DFT results

## W4B3 in #12
DFT-r2SCAN results
formation energy: -0.23 eV/atom

## Mn2O(BO3) in #14, (12-1) face
r²SCAN+U results
adsorption energy of H2O on a metal or metalloid ion: -0.95 eV
adsorption energy of CO on a metal or metalloid ion: -0.37 eV
adsorption energy of CO on a metal or metalloid ion less that of H2O: 0.58 eV

## delafossite AgInO2 in #166
DFT-r2SCAN results
formation energy: -1.25 eV/atom

## SrAs2 in #11
HSE06 with spin-orbit coupling results
band gap by HSE06 with spin-orbit coupling: 0.00 eV
inversion energy by HSE06 (negative if inverted): -0.15 eV

## rock-salt ZrN in #225, element: N, hole: whole
r²SCAN, with a whole hole results
first inflection of the N K edge with a whole hole: 397.4 eV
first peak of the N K edge with a whole hole: 400.2 eV
cross-section at the first peak of the N K edge with a whole hole: 1.547 Mb
tallest peak of the N K edge with a whole hole: 400.2 eV

## Zn3O(SO4)2 in #11
r²SCAN+rVV10 results
formation energy: -1.60 eV/atom
experiment: Zn3O(SO4)2 (phase not stated): formation enthalpy -2320.4 kJ/mol (298 K)

## Ti4C3 in #12
r²SCAN+rVV10 results
bulk modulus: 206 GPa

## La2PdGa3 in #8
DFT-r2SCAN results
volume: 22.5 Å³/atom

## HfNF in #14
DFT-HSE06 results
computed band gap: 3.67 eV

## double perovskite Ba2YbTaO6
DFT-r2SCAN results
formation energy: -3.38 eV/atom

## Mg13In3 in Amm2, (001) surface
DFT-r2SCAN results
surface energy: 0.64 J/m2

## TlBSe3 in #9
DFT-r2SCAN results
volume: 25.1 Å³/atom
experiment: volume 24.00 Å³/atom (diffraction)

## AlAs3O6 in #36
r²SCAN+rVV10 results
volume: 14.4 Å³/atom

## PdSO3 in #11
r²SCAN+rVV10 results
formation energy: -0.98 eV/atom

## (110) Hf8C2O surface in #12
DFT-r2SCAN results
work function: 3.45 eV

## (01-15) Mg2PdCu3 surface in #166
DFT-r2SCAN results
surface energy: 1.39 J/m2

## MgCd7Te8 in #216
r²SCAN+rVV10 results
binding energy of a hydrogen-like donor: 15.2 meV
orbital radius of a hydrogen-like donor: 47.7 Å
static permittivity that screens a point charge: 9.9

## Cu16Al15SbSe16S16 in C2
r²SCANh results
net magnetic moment: 0.00 μB/atom

## CrCoGa2 in #225
DFT-r2SCAN results
volume: 13.0 Å³/atom

## NaBeMnF5 in C2/c
r²SCAN+U results
density: 3.09 g/cm³
energy above competing phases: 6 meV/atom

## YZr in #57
DFT-r2SCAN results
shear modulus: 28 GPa
Young's modulus: 72 GPa

## MgC2S2O6F6 in #148
HSE06+D3 results
computed least direct gap: 8.94 eV
density: 2.36 g/cm³
energy above competing phases: 139 meV/atom

## PtSnSe in #198
DD-r²SCANH with spin-orbit coupling results
excess of the least direct gap over the band gap by DD-r2SCANH: 0.34 eV

## RuN2 in Pnnm
DFT-r2SCAN results
mean energy of a set of vacancies: 1.60 eV

## Cu19Sn16 in #1
DFT-r2SCAN results
density: 8.31 g/cm³
energy above competing phases: 22 meV/atom
cohesive energy: 3.58 eV/atom
states at Fermi level: 0.34 per eV per atom

## ScTi2N in #65
DFT-PBEsol results
net magnetic moment: 0.00 μB/atom

## (10-12) Ni4Si5 surface in #194, no spin
DFT-r2SCAN results
work function: 4.76 eV

## Hf2Zn in #139
DFT-r2SCAN results
shear modulus: 65 GPa
Young's modulus: 166 GPa

## AlIr2O6 in P321
DFT-r2SCAN results
bulk modulus: 263 GPa

## (001) PrAu9Zn3 surface in #12
DFT-r2SCAN results
remark: on (001), next to Au and Pr
barrier to splitting gaseous H2 in r2SCAN: 0.393 eV
energy of H2's fragments side by side in r2SCAN: 0.37 eV
transition-state energy for splitting H2 in r2SCAN: 0.39 eV

## (001) La2SnO surface in #129
DFT-r2SCAN results
surface energy: 0.48 J/m2

## V3C in #182
DFT-r2SCAN results
mean surface energy of the equilibrium shape: 2.88 J/m²
share of the equilibrium shape on its main form of face: 36 %
flatness of the equilibrium shape: 1
elongation of the equilibrium shape: 1.04
sphericity of the equilibrium shape: 0.97
formation energy of a 5 nm particle: -0.059 eV per atom